Calculated properties

Formula & Space group & Case & Theory & Calculated energy band gap [eV] & experiment \\
\hline
Ag4Cu5 & P-1, No. 2 & - & r2SCAN+rVV10 & 0.00 & - \\
CrMo4V8 & C2/m, No. 12 & (100) slab, d_slab = 8.5 Å & HSE03 & 0.00 & - \\
TiV5 & C2/m, No. 12 & (110) slab, d_slab = 10.9 Å & HSE06 & 0.00 & - \\
Au4Cu5Zn & C2/m, No. 12 & - & HSE06 & 0.00 & - \\
CGe2Mn2Zr2 & I4/mmm, No. 139 & (100) slab, d_slab = 9.5 Å & HSE06 & 0.00 & - \\
RuSi2Ti2 & P4/mbm, No. 127 & - & HSE06 & 0.00 & - \\
Nb3SSe & Cmcm, No. 63 & - & rev-vdW-DF2 & 0.00 & - \\
Ba3Ge2O9Si & R-3m, No. 166 & - & evGW@r2SCAN & 4.66 & - \\
AgCuIn2Se4 & I-42m, No. 121 & (100) slab, d_slab = 8.9 Å & HLE16 & 0.56 & AgCuIn2Se4 (alloy, I-42d): band gap 1.09 eV (film, 300 K, optical transmission) \\
Cd4HgS2Se3 & Cm & - & HSE06 & 1.34 & - \\
IrY5Zn4 & P4/mmm, No. 123 & - & r2SCAN+SOC & 0.00 & - \\
C2PSnTi4 & P-6m2, No. 187 & (11-20) slab, d_slab = 4.7 Å & HSE06 & 0.00 & - \\
As2CrLa & R-3m, No. 166 & (11-20) slab, d_slab = 4.0 Å & PBEsol & 0.00 & - \\
AlCLu & P2_1/m, No. 11 & - & LDA & 0.00 & - \\
Li4BaBi2 & R-3m & (10-11) surface, 12.4 Å film & HSE06 & 1.24 & - \\
BaNiO3 & P63mc & - & HSE06 & 3.12 & - \\
Al4IrNiRh & Amm2, No. 38 & - & HSE12s & 0.00 & - \\
Ge2Ti3 & P4/mbm, No. 127 & - & r2SCAN & 0.00 & - \\
GaHSiSr & P3m1, No. 156 & - & GW (G0W0@PBE) & 0.93 & - \\
WPt3 & P63/mmc & - & HSE06 & 0.00 & - \\
HgMg2S4Zn & P3m1, No. 156 & (11-20) slab, d_slab = 8.0 Å & HSE06 & 3.06 & - \\
AsMg6Pd8Sb & P2/m, No. 10 & - & r2SCAN & 0.00 & - \\
CdHgSb8Sn4Zn2 & C2, No. 5 & - & LDA & 0.00 & - \\
TaNbWSi6 & Fmm2 & (100) surface, 9.2 Å film & HSE03 & 0.00 & - \\